Simulation summary

crystal  symmetry  system  functional  remark  result  experiment
Ni2Al3  I4/mmm  -  TM  -  D(E) averaged from about 0.2 eV below to about 0.2 eV above EF 0.266 states/eV per atom  -
TaMo4Se10  P1  at 1.5 GPa  r2SCAN+D3(BJ)  -  D(E) averaged from about 0.4 eV below to about 0.4 eV above EF 0.321 states/eV per atom  -
ordered Si0.5Ge0.5O2  Cmmm  -  r2SCAN  -  orientationally averaged effective hole mass (harmonic average) 1.290 m0  -
Li3UO4  I4/mmm  -  r2SCAN  -  mean atomic volume 10.4 Å³/atom  -
hexagonal CdTe  -  strained +4.5% in shear between [0001] and [11-20]  SCAN+rVV10  -  orientationally averaged effective hole mass (harmonic average) 0.206 m0; strain energy per atom 1.598 meV per atom; shear stress τ 0.430 GPa  unstrained CdTe (F-43m): hole mass = 0.72 m_e
NbPtAg3Pd  Pm  ordered Pm structure  LDA  -  D(E) averaged from about 0.4 eV below to about 0.4 eV above EF 0.663 states/eV per atom  -
ordered ScHf3As0.5P1.5  Amm2  -  PET-OMAD-S (machine-learned potential)  -  incompressibility 128 GPa  -
CO2 phase III  -  -  rVV10  doubtful: two programs disagree under rVV10  mean atomic volume 14.0 Å³/atom  CO2 (Pa-3): volume = 14.82 Å³/atom (150 K, diffraction)
PbSnTeSe  Pmm2  -1% [100] uniaxial strain  CAM-B3LYP  doubtful  calculated band gap 2.75 eV  -
MnCoPtAl  F-43m  -  PBEsol+DMFT  -  largest long-lived d-shell local moment in the paramagnetic state 3.644 Bohr magnetons; instantaneous d-shell moment (maximum over sites) 3.785 Bohr magnetons  -
BaIrGeO6  P312  -1% biaxial strain in the (0001) plane  N12  -  D(E) averaged from about 0.2 eV below to about 0.2 eV above EF 0.433 states/eV per atom; spin polarisation in the vicinity of the Fermi level 46.15 %; maximum spin magnetic moment on a single atom 1.268 Bohr magnetons; strain energy per atom 2.592 meV per atom; mean in-plane normal stress in the tension-positive convention -2.647 GPa  -
rosiaite-type NiSb2O6  P-31m  under 1.5 GPa  HSE06  -  maximum spin magnetic moment on a single atom 1.778 Bohr magnetons  NiSb2O6 (P42/mnm) at ambient pressure: ordered moment = 1.6 μB (for Ni, 1.5 K, neutron powder diffraction)
SnO2  Fd-3m  -  TASK  -  calculated band gap 3.66 eV  SnO2 (rutile, P42/mnm): band gap = 3.5 eV
Mn5Co6Si  Immm  +1.5% biaxial strain in the (001) plane  PBEsol  -  maximum distance from Si to its first-shell neighbors 2.449 Å; out-of-plane strain normal to (001) -1.015 %  -
Li2RuO3  C2/c  C2 order with 56% unlike pairs  PBEsol  -  calculated band gap 0.00 eV  Li2RuO3 (monoclinic dimerized honeycomb (valence bond crystal), P21/m): band gap = 0.11 eV (single crystal, 300 K, infrared reflectance with Tauc-Lorentz fit)
V3Si5C8  P3m1  -  PBEsol  -  net spin moment 0.06 μB per atom  -
anti-CdI2-type Ta2C  -  -  r2SCAN  -  Debye temperature (elastic) 435.6 K  -
CaW2O6  P-31m  -  r2SCAN  -  formation energy -2.41 eV atom⁻¹  -
HfMnRhCo  F-43m  -  PBEsol+DMFT  -  largest long-lived d-shell local moment in the paramagnetic state 3.836 Bohr magnetons; instantaneous d-shell moment (maximum over sites) 3.948 Bohr magnetons  -
C6H6S6  P21/c  -  PBEsol+D3(BJ)  doubtful: it includes the strain energy of another functional's geometry  formation energy 0.05 eV atom⁻¹  -
Zr3S2Se2Te2  P-3m1  P-3m1 ordering, 0% unlike pairs  r2SCAN+D3(BJ)  -  mean atomic volume 26.3 Å³/atom  -
Ba2ZnO3  Immm  uniaxial [100] strain of +2%, laterally clamped  DSH  -  calculated band gap 3.21 eV  -
Ta2Mn3Al  Cmmm  (001) plane strained biaxially by -1.2%  PBEsol  -  maximum distance from Al to its first-shell neighbors 3.061 Å; out-of-plane strain normal to (001) 0.970 %  -
LaPd3Ge  Imma  -  r2SCAN  -  incompressibility 100 GPa  -
InB3N4  Amm2  (010) plane strained biaxially by -0.75%  LDA  -  calculated band gap 0.51 eV  -
Ir4Hg3Si  I4/mmm  -  vdW-DF-cx  -  D(E) averaged from about 0.2 eV below to about 0.2 eV above EF 0.649 states/eV per atom  -
Pd10SeS7  P1  -2% uniaxial strain along [010]  HSE06  -  calculated band gap 0.00 eV  -
Pr2O2Se  P-3m1  -  r2SCAN+SOC  -  D(E) averaged from about 0.2 eV below to about 0.2 eV above EF 1.107 states/eV per atom; maximum spin magnetic moment on a single atom 1.840 Bohr magnetons; maximum on-site orbital magnetic moment (absolute value) 0.307 Bohr magnetons  -
TaCu  Pm-3m  -  SG4  -  D(E) averaged from about 0.2 eV below to about 0.2 eV above EF 0.461 states/eV per atom  -
Mn6PtAl  Pm-3  -  v2-sregTM  -  D(E) averaged from about 0.2 eV below to about 0.2 eV above EF 1.034 states/eV per atom; spin polarisation in the vicinity of the Fermi level -42.70 %; maximum spin magnetic moment on a single atom 3.446 Bohr magnetons  -
high-temperature tetragonal La2NiO4  -  strained +1.8% in shear between [100] and [001]  BEEF-vdW  not the ground state; doubtful  shear stress τ 1.042 GPa  -
WAlO4  Cmmm  (001) plane strained biaxially by -0.75%  HSE06  -  mean atomic volume 9.7 Å³/atom  unstrained WAlO4 (C2/m): volume = 9.78 Å³/atom (diffraction)